First-principles data

According to DFT (PBEsol), VMnGa (space group I4mm) (remark: without LO-TO splitting) has a highest Γ-point phonon frequency of 348 cm^-1.

According to PBEsol+SOC, ordered MnGe0.5Sn0.5 (space group P4/mmm) (on the lattice of Mn2GeAl) has a total magnetic moment per atom of 0.36 μ_B/atom.

According to DFT (PBEsol), ordered Cr4In0.5Ga0.5 (space group P4/m) has an a-axis length of 6.530 angstrom, a unit cell dimension c of 2.931 angstrom, a mass density of 7.981 g cm⁻³, a mean nearest-neighbour distance of 2.446 angstrom, a shortest In–neighbor distance in the first coordination shell of 2.677 angstrom and a maximum distance from In to its first-shell neighbors of 2.931 angstrom.

According to r2SCAN+D3(BJ), C2H4As4 (space group Cc) has an electron effective mass of 0.67 m_e.

At the MEAM (force field) level, Mn5Ni (space group Amm2) shows a lowest zone-center optical phonon frequency (negative if imaginary) of 85.38 cm^-1.

According to r2SCAN meta-GGA, Sc3Ga (space group I4/mmm) has a mass density of 4.001 g cm⁻³, a mean nearest-neighbour distance of 2.974 angstrom, an a-axis length of 4.206 angstrom, a unit cell dimension c of 9.602 angstrom and a smallest separation between any gallium atom and another atom of 2.974 angstrom.

At the DFT-LDA level, Ta2Pt2GeSi (space group Pmc21) shows a DOS near EF (about ±0.4 eV) of 0.527 states/eV per atom.

According to DFT (PBEsol), Ag4Sn3Se8 (space group R-3m) (-2.4% biaxial strain in the (11-20) plane, other dimensions held) has a calculated band gap of 0.00 eV.

According to HSE12s, L10 NiFe (space group P4/mmm) (+4.5% shear strain between [001] and [110]) has a DOS near EF (about ±0.2 eV) of 0.399 states/eV per atom, a near-EF spin polarization of -49.22 % and a largest on-site spin moment of 3.413 μB. When unstrained NiFe (alloy, Fm-3m) is measured, the ordered moment is 2.6 μB (for Fe, neutron diffuse scattering).

At the r2SCAN meta-GGA level, Ca2OF2 (space group P-3m1) (remark: doubtful) shows a direction-averaged hole mass mh (harmonic mean) of 2.516 m_e.

At the DFT (PBEsol) level, Pt3Ni (space group P63/mmc) (at 8 GPa) shows an a-axis length of 5.324 angstrom, a unit cell dimension c of 4.446 angstrom, a mass density of 19.59 g cm⁻³, a mean nearest-neighbour distance of 2.642 angstrom and a mean distance between the platinum site and the 12 closest atoms of 2.684 angstrom.

According to DFT (PBEsol), TiW2Mo4Al (space group R3m) has a DOS near EF (about ±0.4 eV) of 0.823 states/eV per atom.